Simulation summary

1. HfZr3Ta4Nb4 in Cm: r2SCAN meta-GGA near-Fermi-level density of states (DOS, window half-width ≈ 0.4 eV) 1.257 states/eV per atom, mixing enthalpy with respect to P3m1 HfTaNb and P3m1 ZrTaNb 0.099 meV atom⁻¹
2. ordered V₃Sn₀.₅Ge₀.₅ in Pm3̄, no. 200: r²SCAN+rVV10 near-Fermi-level density of states (DOS, window half-width ≈ 0.4 eV) 1.240 states/eV per atom
3. Zr5Sn3C in P63/mcm, neutral Zr vacancy (17-fold site), 36-atom cell: SOGGA11 (remark: doubtful: the average over energy may be far from the value at the Fermi level itself, and can even change the other way) near-Fermi-level density of states (DOS, window half-width ≈ 0.4 eV) 0.578 states/eV per atom
4. Si₆GeSn₅ in Cm, no. 8, tin-site antimony (site 3 of 5), 1 in 15: r2SCAN meta-GGA near-Fermi-level density of states (DOS, window half-width ≈ 0.4 eV) 0.148 states/eV per atom
5. Nb₃Au₂ in I4/mmm, no. 139, niobium-site lanthanum (next to 5 Au and 9 Nb), 1 in 15: vdW-DF near-Fermi-level density of states (DOS, window half-width ≈ 0.4 eV) 0.710 states/eV per atom
6. IrRh in Pmmn, no. 59, neutral iridium-on-rhodium antisite defect, 32-atom cell: DFT (PBEsol) near-Fermi-level density of states (DOS, window half-width ≈ 0.4 eV) 1.067 states/eV per atom
7. Nb₄AlC₂P in P6̄m2, no. 187, aluminum-site germanium, 1 in 4: r²SCAN+D3(BJ)-ATM near-Fermi-level density of states (DOS, window half-width ≈ 0.4 eV) 0.373 states/eV per atom
8. Nb₄Mo₅ in I4/mmm, no. 139: r²SCAN+rVV10+SOC near-Fermi-level density of states (DOS, window half-width ≈ 0.4 eV) 0.577 states/eV per atom
9. trirutile WV₂O₆: DFT-LDA near-Fermi-level density of states (DOS, window half-width ≈ 0.4 eV) 0.569 states/eV per atom, DOS spin polarization near EF 60.99 %, largest atomic spin magnetic moment 1.637 μ_B; vs experiment: ordered moment = 0.9 μB (for V, neutron powder diffraction)
10. BaCaMg in I4mm, no. 107, magnesium-site silver, 1 in 9: BEEF-vdW near-Fermi-level density of states (DOS, window half-width ≈ 0.4 eV) 1.100 states/eV per atom
11. MgTi₂Rh₃ in P4/mmm, no. 123, neutral titanium vacancy defect, 24-atom cell: r²SCAN+rVV10 near-Fermi-level density of states (DOS, window half-width ≈ 0.4 eV) 0.429 states/eV per atom
12. Nb₄Pd₇Pt₅ in Cm, no. 8: DFT (PBEsol) near-Fermi-level density of states (DOS, window half-width ≈ 0.4 eV) 0.541 states/eV per atom, mixing enthalpy with respect to Pmmn NbPt₃ and Pmmn NbPd₃ -31.13 meV atom⁻¹
13. Ag3AsO4 in P-43n, Co substituting for As, 1 in 4: HSE06 hybrid DFT near-Fermi-level density of states (DOS, window half-width ≈ 0.4 eV) 0.150 states/eV per atom, DOS spin polarization near EF -81.80 %, total magnetic moment per cell 6 μ_B, largest atomic spin magnetic moment 3.145 μ_B
14. ZrNbTe₄ in P3̄m1, no. 164: OFR2 near-Fermi-level density of states (DOS, window half-width ≈ 0.4 eV) 0.504 states/eV per atom
15. ordered Hf₀.₅Zr₀.₅Ag in P4mm, no. 99, zirconium-site niobium, 10% Nb: DFT (PBEsol) near-Fermi-level density of states (DOS, window half-width ≈ 0.4 eV) 0.523 states/eV per atom
16. TiV₃C₂Ge₂ in P3m1, no. 156, neutral germanium-on-vanadium antisite defect (site 2 of 3), 32-atom cell: DFT (PBEsol) near-Fermi-level density of states (DOS, window half-width ≈ 0.4 eV) 0.602 states/eV per atom
17. Sr₂Ru₃O₈ in C2/m, no. 12, neutral strontium vacancy defect, 26-atom cell: r²SCAN+rVV10 (remark: doubtful: the run may have ended in a false, metastable or unconverged electronic or spin state) near-Fermi-level density of states (DOS, window half-width ≈ 0.4 eV) 0.389 states/eV per atom, DOS spin polarization near EF -43.71 %, total magnetic moment per cell 11.99 μ_B
18. La₃SeS₂ in P3̄m1, no. 164, neutral lanthanum interstitial, 24-atom cell: r2SCAN meta-GGA near-Fermi-level density of states (DOS, window half-width ≈ 0.4 eV) 0.512 states/eV per atom
19. Sr2Pt4Ga3Sn in P-4m2, neutral Pt vacancy (site 1 of 3), 30-atom cell: HISS near-Fermi-level density of states (DOS, window half-width ≈ 0.4 eV) 0.341 states/eV per atom
20. TaNbMo₅P₇ in P3m1, no. 156, phosphorus-site chlorine (site 2 of 7), 1 in 21: optB88-vdW near-Fermi-level density of states (DOS, window half-width ≈ 0.4 eV) 0.469 states/eV per atom
21. Ta2Nb2Ru5Co in Cm: DFT-LDA near-Fermi-level density of states (DOS, window half-width ≈ 0.4 eV) 0.647 states/eV per atom
22. A15 V3Sn in Pm-3n, Mo substituting for V, 8.33% Mo: HISS near-Fermi-level density of states (DOS, window half-width ≈ 0.4 eV) 0.606 states/eV per atom
23. PdAu₃In₃Sn₃ in P3m1, no. 156, neutral gold-on-indium antisite defect (next to 4 Au, 3 In and 3 Sn), 30-atom cell: HSE06 hybrid DFT near-Fermi-level density of states (DOS, window half-width ≈ 0.4 eV) 0.285 states/eV per atom
24. SrPd₆Si₄ in P6̄m2, no. 187, neutral oxygen interstitial, 33-atom cell: r2SCAN meta-GGA near-Fermi-level density of states (DOS, window half-width ≈ 0.4 eV) 0.342 states/eV per atom